Cr4AgZnS8 in F-43m was studied in PET-OMat-S (machine-learned potential), where its mean atomic volume equals 18.4 Å³ per atom.

dipotassium pentaselenide in No. 12 (at 1 gigapascals) was studied in DFT-r2SCAN, where its mean atomic volume equals 27.9 Å³ per atom.

Within PET-OMAD-S (machine-learned potential), YSc2Hf3N6 in No. 12 is found to have a mean atomic volume of 11.7 Å³ per atom.

Within DFT-PBEsol, stillwellite-type calcium borophosphate is found to have a mean atomic volume of 10.6 Å³ per atom. Measurements on it find a volume of 10.65 Å³/atom (diffraction).

Hf2Ti2BiSb in No. 107 was studied in r2SCAN-L, where its mean atomic volume equals 20.8 Å³ per atom.

Within r2SCAN+D3(BJ)+SOC, Ti5NbC3 in P31m is found to have a mean atomic volume of 13.1 Å³ per atom.

Within DFT (LDA), FePd7 in Fm-3m (+2.25% biaxial strain in the (110) plane) is found to have a mean atomic volume of 14.3 Å³ per atom.

Mg2SeTe in Pmn21 (Pm order with 50% unlike pairs) was studied in MACE-MPA-0 (machine-learned potential), where its mean atomic volume equals 30.5 Å³ per atom.

Pt9AuSn2 in No. 123 was studied in DFT-HSE06, where its mean atomic volume equals 16.0 Å³ per atom.

Within DFT-PBEsol, In2CS in No. 122 (+3% uniaxial strain parallel to [110]) is found to have a mean atomic volume of 20.6 Å³ per atom.

Within DFT-PBEsol, Pb4SbAsBr2 in No. 119 is found to have a mean atomic volume of 31.2 Å³ per atom.

Within DFT-r2SCAN, VPt4Ni3Si4 in No. 6 is found to have a mean atomic volume of 13.0 Å³ per atom.